Within N12, LiSn3BiTe5(11-20) surface (space group No. 160) (6.6 Å film) is found to have an E_vac − E_VBM of 4.40 eV.
Within r2SCAN+D3(BJ)-ATM, a two-dimensional (2D) nanosheet of CuC4N2H4Cl2 is found to have a largest on-site spin moment of 0.611 Bohr magnetons.
TaW5Mo4 (space group No. 123) was studied in PET-OMAD-S (machine-learned potential), where its volume per atom equals 15.7 Å^3/atom.
Within HSE06, YMoN3(010) surface (space group No. 11) (3.6 Å film) is found to have a theoretical E_gap of 2.52 eV.
La3Ni4Ga2 (space group No. 12) was studied in PET-OMat-S (machine-learned potential), where its volume per atom equals 19.8 Å^3/atom. In the lab, it shows a volume of 19.89 Å³/atom (diffraction).
Within r2SCAN+SOC, ZrAgZn2 (space group Fm-3m) is found to have a volume per atom of 16.6 Å^3/atom.
La6GeTe5(010) surface (space group No. 12) (20.2 Å film) was studied in r2SCAN+rVV10, where its theoretical E_gap equals 0.00 eV.
InAl3Sb3As (space group No. 1) was studied in r2SCANh, where its theoretical E_gap equals 1.51 eV.
HfZrCN (space group No. 156) was studied in PET-OMat-S (machine-learned potential), where its second-order elastic constant C44 equals 119.0 GPa, its Poisson's ratio (Voigt–Reuss–Hill average) equals 0.248, its polycrystalline longitudinal elastic wave velocity vl equals 6.463 km/s, its isotropic aggregate VS equals 3.739 km/s and its Debye temperature from elastic constants equals 534.0 K.
Cd2Zn3S3Se2 (space group Cm) was studied in HSE06, where its theoretical maximum gap around the Fermi energy equals 1.713 eV and its theoretical occupied-unoccupied gap equals 1.713 eV.
Within HISS+SOC, ordered CdS0.75Te0.25(010) surface (space group No. 8) (10.6 Å film) is found to have an E_vac − E_VBM of 6.42 eV.
Within r2SCAN, a neutral H interstitial in ScZr4 (space group C2/m) (30-atom cell, Sc-rich) is found to have a formation enthalpy of -0.79 eV.
A substitutional fluorine impurity at the oxygen site (FO) in MoOCl4 (space group No. 79) (1 in 4) was studied in HSE06+D3(BJ), where its net spin magnetic moment per cell equals 1 Bohr magnetons and its largest on-site spin moment equals 0.410 Bohr magnetons.
Sc5SiTe5 (space group P-1) was studied in SCAN+rVV10, where its DOS within ~0.4 eV of EF equals 0.300 states/eV per atom.
Mg2RuH6 (space group Fm-3m) was studied in PBEsol, where its volume per atom equals 7.9 Å^3/atom.
A two-dimensional (2D) nanosheet of SbTeBr (space group No. 156) (1 layer) was studied in HSE06+D3(BJ), where its theoretical E_gap equals 1.91 eV.
Within r2SCAN, La2AgAs(110) surface (space group No. 63) (8.0 Å film) is found to have a WF of 2.66 eV.
A substitutional lithium impurity at the niobium site (LiNb) in A15 Nb3Te (16.7% Li) was studied in r2SCAN, where its DOS within ~0.4 eV of EF equals 0.626 states/eV per atom.
Within LDA, the (110) surface of Ga2NP (space group Pmc21) (12.1 Å film) is found to have an EA of 4.42 eV.
Within HSE06, the (001) surface of Au3Ag2Zn2 (space group C2/m) (18.9 Å film) is found to have a DOS within ~0.2 eV of EF of 0.266 states/eV per atom.
Ir4Cu(101) surface (space group No. 87) (6.4 Å film) was studied in r2SCAN+SOC, where its DOS within ~0.2 eV of EF equals 1.056 states/eV per atom.
Within PBEsol, Ga8N2As3PSb2 (space group No. 5) is found to have an electron band mass of 0.04 mₑ.
Within HSE06, a substitutional germanium impurity at the aluminum site (GeAl) (next to 8 Al and 4 Mg) in MgAl2 (space group No. 70) (1 in 16) (remark: doubtful: it includes the strain energy of another functional's geometry) is found to have a substitutional energy of 0.16 eV.
Within r2SCAN, Li2ZrF6(11-20) surface (space group No. 162) (5.0 Å film) is found to have an average nearest-neighbor distance of 1.914 Å, a slab thickness d between the centres of the outermost atoms of 3.574 Å and a minimum nearest-neighbour distance of 1.850 Å.